Computed values

Within r2SCAN+U, Al2VO4(PO4) in C2 is found to have a rigidity modulus of 24.1 GPa and a Young modulus of 36 GPa. Within DFT-r2SCAN, YPt3Si2 in No. 191 is found to have a mean atomic volume of 16.9 A^3/atom. Cs3ICl2 in No. 123 was studied in r2SCAN+rVV10, where its calculated smallest direct band-gap energy E_g,dir equals 4.40 eV. ordered Cs0.5Li0.5Cl in No. 129 was studied in DFT-PBE, where its calculated smallest direct band-gap energy E_g,dir equals 5.27 eV. Within DFT-r2SCAN, Ca3InP3 in No. 62 is found to have a mean atomic volume of 24.1 A^3/atom. Si3H(NH2)NCl7 in No. 1 was studied in r2SCAN+rVV10, where its E_form equals -1.14 eV per atom. Be2SeS in P-4m2 was studied in DFT-r2SCAN, where its magnetic moment per atom equals 0.00 Bohr magnetons per atom. Gd2O3 in No. 206 was studied in DFT-r2SCAN, where its maximum on-site magnetic moment equals 6.86 μB, its magnetization equals 0.00 T and its magnetic energy difference ΔE = E_other − E_FM (lowest-energy other order) equals -5 meV per magnetic atom. Within DFT-r2SCAN, Zr3Nb2GaAl3 in Cmcm is found to have a mean atomic volume of 18.4 A^3/atom. Cd in No. 164 was studied in DFT-r2SCAN, where its magnetic moment per atom equals 0.00 Bohr magnetons per atom. RbK3Pt2Te4 in Pmmn was studied in r2SCAN+rVV10, where its magnetic moment per atom equals 0.00 Bohr magnetons per atom. CaO in F-43m (no spin) was studied in DFT-r2SCAN, where its E_form equals -2.98 eV per atom. In experiments on CaO (cubic, Fm-3m), the formation enthalpy is -634.9 kJ/mol, or -3.29 eV/atom (298 K). GeI3Cl in R3m was studied in DFT-HSE06, where its calculated bandgap energy equals 2.01 eV. Within DFT-PBE, CsTlPb2F6 in No. 225 is found to have an E_form of -2.27 eV per atom. Within DFT-PBE, Ta2WB2 in No. 127 is found to have a mass density of 15.31 g/cc, a ΔE vs. competing phases of -17 meV/atom, a cohesion energy of 8.11 eV per atom and a density of states at the Fermi energy of 0.21 per eV per atom. Within r2SCAN+rVV10, CsK2P in P-3m1 is found to have a mean atomic volume of 37.4 A^3/atom. TbCr2Si2 in No. 139 was studied in DFT-r2SCAN, where its mass density equals 6.23 g/cc, its ΔE vs. competing phases equals -95 meV/atom and its density of states at the Fermi energy equals 0.42 per eV per atom. cubic K2SnBr6 in No. 225 was studied in HSEsol, where its calculated smallest direct band-gap energy E_g,dir equals 2.27 eV, its mass density equals 3.86 g/cc and its ΔE vs. competing phases equals 15 meV/atom. When K2SnBr6 (phase not stated) is measured, the density is 3.78 g/cm³. Within DFT-PBE, Cs2TlVS4 in I-42m is found to have a mass density of 3.96 g/cc, a ΔE vs. competing phases of 31 meV/atom and a cohesion energy of 3.63 eV per atom. Ti2Nb3Rh3C in P63/mcm was studied in DFT-r2SCAN, where its calculated bandgap energy equals 0.00 eV. KAgV2O6 in No. 15 was studied in DFT-r2SCAN, where its E_form equals -2.21 eV per atom. Within PBE+D3, P2O2F4 in No. 8 is found to have a mean atomic volume of 16.6 A^3/atom. Within DFT-PBE, LiFe3C in No. 221 is found to have an E_form of 0.10 eV per atom. LuHfCu3Al in P63mc was studied in DFT-r2SCAN, where its ħω_p (minimum over directions) equals 2.97 eV, its maximum directional plasma frequency ω_p,max equals 3.87 eV, its rms Fermi velocity equals 2.97 10⁵ m/s, its ρλ figure of merit equals 15.3 10⁻¹⁶ Ω m², its resistivity × electron MFP, best axis equals 11.9 10⁻¹⁶ Ω m² and its ρλ along the worst axis equals 17.9 10⁻¹⁶ Ω m². WBe2C2 in No. 194 was studied in r2SCAN+rVV10, where its mean atomic volume equals 8.0 A^3/atom. SiH2F2·H2O in No. 4 was studied in r2SCAN+D4, where its mass density equals 1.50 g/cc. Ca2MgSi2O7 in P-421m was studied in DFT-HSE06, where its mean atomic volume equals 12.8 A^3/atom. In the lab, it shows a volume of 12.81 Å³/atom (297 K, diffraction). Within DFT-r2SCAN, Mn3FeSe5 in No. 119 is found to have a mass density of 5.27 g/cc, a ΔE vs. competing phases of 73 meV/atom, a cohesion energy of 3.68 eV per atom and a density of states at the Fermi energy of 0.25 per eV per atom. Within DFT-PBEsol, Ti3O in No. 191 is found to have a mean atomic volume of 13.2 A^3/atom. Measurements on Ti3O (P-31c) find a volume of 13.72 Å³/atom (diffraction). Within r2SCAN+U+rVV10, LaCoSc4I8 in P4/m is found to have a magnetic moment per atom of 0.00 Bohr magnetons per atom. Within rev-vdW-DF2, 3R-TaS2 is found to have a mass density of 7.02 g/cc and a density of states at the Fermi energy of 0.79 per eV per atom. When TaS2 (trigonal) is measured, the density is 7.16 g/cm³ (powder, x-ray diffraction). Within DFT-r2SCAN, MgAl2H8 in No. 65 is found to have a mean atomic volume of 9.4 A^3/atom.